{"compound": "Tl2Fe(CO3)2", "space_group": "C2/m, #12", "method": "r²SCAN+U+rVV10", "volume [Å³ per atom]": 13.5}
{"compound": "ScCoRhSi2 (scandium cobalt rhodium silicide)", "space_group": "I-4m2, #119", "method": "DFT (r2SCAN)", "volume [Å³ per atom]": 14.5}
{"compound": "CuAg2 intermetallic", "space_group": "P4/nmm, #129", "method": "DFT (r2SCAN)", "volume [Å³ per atom]": 15.3}
{"compound": "VFe intermetallic", "space_group": "Pm-3m, #221", "method": "DFT (r2SCAN)", "volume [Å³ per atom]": 12.6, "measured": "volume = 12.32 Å³/atom (diffraction)"}